Computed values

compound  space group  case  functional  remark  result  experiment
La3CuSnSe7  P6_3  under biaxial strain of -2.4% in the (0001) plane  DFT-LDA  -  calculated smallest direct gap 1.081 eV  -
In2PAs  R3m  under biaxial strain of +1% in the (0001) plane  PBEsol+D3  doubtful: the gap is so narrow that the bands may be crossed or inverted  calculated smallest direct gap 0.063 eV  -
Mg3ZnSe2Te2  Amm2  -  HSE  -  calculated smallest direct gap 2.364 eV  -
Li2ZnI4  Cmmm  -  optB88-vdW  -  calculated smallest direct gap 1.821 eV  -
LaLu2F3At6  Cm  -  DD-RSH-CAM  -  calculated smallest direct gap 3.718 eV  -
Be3Zn2S3Se2  R3m  -  HSE  -  calculated smallest direct gap 3.579 eV; hole mass (harmonic mean over directions) 0.407 m_e  -
ZnCd4S2Se3  R3m  under biaxial strain of +1% in the (0001) plane  DD-r2SCANH  -  calculated smallest direct gap 1.964 eV  -
Pb4Cd2Se5Te  P-3m1  +1.5% biaxial strain in the (0001) plane, other dimensions held  WC  -  calculated smallest direct gap 0.280 eV  -
ZrTiO4  C2  under biaxial strain of +3% in the (001) plane  GW (G0W0@PBE)  -  calculated smallest direct gap 5.111 eV  unstrained ZrTiO4 (alloy, Pbcn): band gap 3.65 eV (diffuse reflectance at room temperature)
Rb4HCl3  Cmmm  6 GPa  DFT-LDA  -  calculated smallest direct gap 3.887 eV  -
InAlBP3  Cm  on the lattice of InAlBAs3  GW (G0W0@PBEsol)  -  calculated smallest direct gap 1.501 eV  -
CaTe2  I4/mcm  -  revTPSS  -  calculated smallest direct gap 1.363 eV  -
Li2H4O2BrI  Pmm2  -  HSE  -  calculated smallest direct gap 4.941 eV  -
MgZn2Cl6  C2/m  -  PBEsol+D3(BJ)  -  calculated smallest direct gap 4.412 eV  -
Li6AsSb  P-6m2  -  HSE12s  -  calculated smallest direct gap 2.209 eV; hole mass (harmonic mean over directions) 0.412 m_e  -
K2AlInO4  P2/m  -  GW (G0W0@HSE06)  -  calculated smallest direct gap 5.574 eV  -